AuAlSe<sub>2</sub> (space group P4<sub>2</sub>/m), electrons as charge carriers by r2SCAN with spin–orbit coupling -> peak thermoelectric power factor per relaxation time at 300 K 14 ×10¹⁰ W/(m K² s), peak thermoelectric power factor per relaxation time at 600 K 39 ×10¹⁰ W/(m K² s), peak thermoelectric power factor per relaxation time at 900 K 67 ×10¹⁰ W/(m K² s)
YScTeO<sub>6</sub> (space group P-31c), at 600 K by r2SCAN meta-GGA -> phonon thermal conductivity along the a axis 5.1 W/(m·K), phonon thermal conductivity along b 5.1 W/(m·K), κ<sub>lat</sub> (c axis) 3.9 W/(m·K)
trigonal yttrium oxide fluoride by r2SCAN meta-GGA -> compressive thermal stress along a per unit temperature rise in a fixed cell at 300 K 4.8 MPa/K, b-axis thermal pressure coefficient at 300 K 4.8 MPa/K, c-axis thermal pressure coefficient at 300 K 5.2 MPa/K
Cs<sub>2</sub>AgTaS<sub>4</sub> (space group Fddd), p-type carriers by HSE06 with spin–orbit coupling -> Seebeck coefficient S at T = 900 K and doping concentration 1e+18 cm⁻³ 784 uV/K, Seebeck coefficient S at T = 900 K and doping concentration 1e+19 cm⁻³ 586 uV/K, Seebeck coefficient S at T = 900 K and doping concentration 1e+20 cm⁻³ 388 uV/K, Seebeck coefficient S at T = 900 K and doping concentration 1e+21 cm⁻³ 191 uV/K
Zn<sub>3</sub>BeS<sub>4</sub> (space group I-42m) by r2SCAN meta-GGA -> 11 component of the elastic stiffness tensor in Voigt notation 120 GPa, 12 component of the elastic stiffness tensor in Voigt notation 65.1 GPa, 13 component of the elastic stiffness tensor in Voigt notation 65.3 GPa, 33 component of the elastic stiffness tensor in Voigt notation 118 GPa, 44 component of the elastic stiffness tensor in Voigt notation 56.9 GPa, 66 component of the elastic stiffness tensor in Voigt notation 57.2 GPa
BaTeSe (space group Cc) by r2SCAN+rVV10 -> high-frequency edge of the phonon DOS 206 cm-1, maximum longitudinal phonon frequency at the Gamma point 180 cm-1, average phonon frequency 92 cm-1, Θ<sub>D</sub> from the first moment of the phonon DOS 176 K, largest phonon band gap 38 cm-1, zero-point energy 17.1 meV atom⁻¹
3C-aluminium nitride, at 300 K by r2SCAN meta-GGA -> κ<sub>L</sub> 310 W/(m·K), κ<sub>L</sub> (isotopically pure) 310 W/(m·K), κ<sub>ph</sub> with boundary scattering for 100 nm grains 120 W/(m·K), lattice heat diffusivity 130 mm²/s, isochoric heat capacity Cv 2.38 MJ/(m³ K), anharmonic linewidth/frequency (heat-capacity-weighted, %) 0.17; vs experiment: AlN (P63mc): thermal conductivity = 180 W/(m K) (ceramic, sintered)
CsAgCl2 (space group Cmcm) by r2SCAN and r2SCAN+rVV10 -> low-frequency dielectric constant 7
Rb3As (space group P63/mmc) by r2SCAN+rVV10 and r2SCAN -> isotropic average of the electronic dielectric tensor 6.83
orthorhombic samarium manganite by r2SCAN+U -> mean Sm on-site force constant 213 N/m, mean Mn on-site force constant 325 N/m, mean O on-site force constant 171 N/m
La<sub>3</sub>Cu<sub>3</sub>Sb<sub>4</sub> (space group I-43d) by r2SCAN with spin–orbit coupling (remark: The undoped crystal's own electrons and holes change the coefficient by 10 μV/K or more up to 10¹⁹ per cm³ at 600 K and up to 10²⁰ at 900 K, and the second set's often at heavier doping and lower temperature too. Those values, of which some even have their sign reversed, hang on the gap, and on giving electrons and holes the same relaxation time. r2SCAN usually makes a gap too narrow. HSE06 gives these bands a gap of 0.40 eV) -> n<sub>i</sub> at 300 K 4.8e+16 cm⁻³, n<sub>i</sub> at 600 K 2.9e+18 cm⁻³, n<sub>i</sub> at 900 K 1.5e+19 cm⁻³
SrTiGeO<sub>5</sub> (space group P2<sub>1</sub>/c), at 300 K by r2SCAN meta-GGA -> κ<sub>L</sub> 4.0 W/(m·K), κ<sub>L</sub> (isotopically pure) 4.0 W/(m·K), κ<sub>ph</sub> with boundary scattering for 100 nm grains 3.2 W/(m·K), lattice heat diffusivity 1.6 mm²/s, isochoric heat capacity Cv 2.44 MJ/(m³ K), anharmonic linewidth/frequency (heat-capacity-weighted, %) 2.6
Rb<sub>5</sub>CuO<sub>2</sub>Te (space group P4/mmm) by r2SCAN+rVV10 -> root-mean-square displacement of Rb along one axis at 298 K 0.166 angstrom, root-mean-square displacement of Cu along one axis at 298 K 0.123 angstrom, root-mean-square displacement of O along one axis at 298 K 0.139 angstrom, root-mean-square displacement of Te along one axis at 298 K 0.148 angstrom
Sr2MgP2 (space group Cmc21) by r2SCAN+rVV10 -> mass-specific isochoric heat capacity at 298 K 0.442 J g⁻¹ K⁻¹
Y5Si4 (space group P21/c) by r2SCAN meta-GGA -> vib. free energy (50 K) 33 meV atom⁻¹, vib. free energy (100 K) 30 meV atom⁻¹, vib. free energy (200 K) 13 meV atom⁻¹, vib. free energy (298 K) -15 meV atom⁻¹, vib. free energy (600 K) -142 meV atom⁻¹, vib. free energy (1000 K) -371 meV atom⁻¹
SnGeSe2 (space group Pmc21), at 600 K by r2SCAN+rVV10 -> phonon thermal conductivity along the a axis 1.6 W/(m·K), phonon thermal conductivity along b 0.74 W/(m·K), κ<sub>lat</sub> (c axis) 0.53 W/(m·K)
cubic Rh3PrC (space group Pm-3m, cubic), positive charge carriers (holes) by HSE06 hybrid DFT -> Seebeck coefficient S at T = 900 K and doping concentration 1e+18 cm⁻³ -7 uV/K, Seebeck coefficient S at T = 900 K and doping concentration 1e+19 cm⁻³ -7 uV/K, Seebeck coefficient S at T = 900 K and doping concentration 1e+20 cm⁻³ -6 uV/K, Seebeck coefficient S at T = 900 K and doping concentration 1e+21 cm⁻³ 10 uV/K
Al<sub>2</sub>GeTe (space group I-42d) by r2SCAN meta-GGA -> refractive index n<sub>⊥</sub> for polarisation normal to c 3.174, n<sub>c</sub> 3.151
beta-lead(II) tellurite by HSE06 hybrid DFT -> high-frequency dielectric constant ε<sub>∞</sub> 4.67, n 2.16, double refraction 0.040, normal-incidence reflectivity from ε<sub>∞</sub> 0.135, α<sub>e</sub> 11.3 Å³ per formula unit; vs experiment: PbTeO3 (plumbotellurite, α, orthorhombic): refractive index = 2.23 (at 589 nm)
iron dichloride (space group C2/m) by r2SCAN+U+rVV10 -> atomic volume 22 A^3/atom; vs experiment: FeCl2 (R-3m): volume = 21.91 Å³/atom (diffraction)
CrP2Se6 (space group R3), at 600 K by r2SCAN+rVV10 -> median free path ℓ of the phonons that carry heat 21 nm, median velocity of the phonons responsible for heat conduction 1.9 km s⁻¹, median phonon lifetime (heat-carrying modes) 9.0 ps
ordered Mg<sub>0.25</sub>Hg<sub>0.75</sub>Te (space group Pmn2<sub>1</sub>) by r2SCAN+rVV10 and r2SCAN -> highest electromechanical coupling k² in the thickness-shear mode 0.4 %, max. e31,f (clamped film) 0.15 C/m2, maximum harvesting FOM (e<sub>31</sub>,f)²/(ε_0ε_r) 0.15 GPa
PtP<sub>2</sub>S<sub>6</sub> (space group R3) by r2SCAN+rVV10 -> mass-specific isochoric heat capacity at 298 K 0.417 J g⁻¹ K⁻¹
SrSn<sub>2</sub>As<sub>2</sub> (space group R-3m), p-type carriers by HSE06 with spin–orbit coupling -> peak thermoelectric power factor per relaxation time at 300 K 4.6 ×10¹⁰ W/(m K² s), peak thermoelectric power factor per relaxation time at 600 K 15 ×10¹⁰ W/(m K² s), peak thermoelectric power factor per relaxation time at 900 K 24 ×10¹⁰ W/(m K² s)